Calculated properties

DFT (PBEsol) run on WMoSe₄, free-standing 2D crystal finished: calculated band gap = 1.55 eV
PBE0 run on Cu3PS4 in Pmn21 finished: calculated band gap = 2.92 eV
DFT (PBE) run on W₂Mo in P-3m1, #164, +0.75% biaxial strain in the (0001) plane finished: calculated band gap = 0.00 eV
DFT (PBE) run on Cs₄BiVCl₁₂ in R-3m, #166 finished: calculated band gap = 0.00 eV
DFT (PBE) run on Ni₃Fe in P2/m, #10 finished: calculated band gap = 0.00 eV
r2SCAN meta-GGA run on HfMnGe in P-62m, #189, +1.5% uniaxial strain along [0001] finished: calculated band gap = 0.00 eV
HSE06@PBE run on Be₂Zn₂S₃Se in P3m1, #156 finished: calculated band gap = 3.13 eV
DFT-LDA run on In₂Al₂PBi₃ in Pmm2, #25, +1.2% biaxial strain in the (010) plane finished: calculated band gap = 0.00 eV
HSEsol run on Sn₄SSe₂Te in Pmm2, #25, -1% biaxial strain in the (001) plane finished: calculated band gap = 0.00 eV
revPBE run on Pd₃Cd₃Sb₂ in Pm, #6 finished: calculated band gap = 0.00 eV
DFT (PBE) run on SnGeTe₂ in Fd-3m, #227 (remark: doubtful: the gap is so narrow that the bands may be crossed or inverted) finished: calculated band gap = 0.07 eV
DFT (PBE) run on ZrNbO4 in P21212, on the lattice of ZrTiO4 (remark: doubtful: a missing or small moment may come from starting with too little spin, or none) finished: calculated band gap = 0.00 eV
DFT (PBE) run on W2CoNi in P4/mmm, on the lattice of Fe2CoNi finished: calculated band gap = 0.00 eV
HSE06@PBE run on As₂Se₃ (arsenic triselenide), free-standing 2D crystal finished: calculated band gap = 1.29 eV
rSCAN run on NbP in P-6m2 finished: calculated band gap = 0.00 eV; vs observed: NbP (I41md): band gap 0 eV (a metal, no gap)
HSE06 hybrid DFT run on GeS (germanium monosulfide) in Pnma, #62, on the lattice of GeSe finished: calculated band gap = 2.12 eV; vs observed: unstrained GeS (orthorhombic, Pnma): band gap 1.65 eV (direct)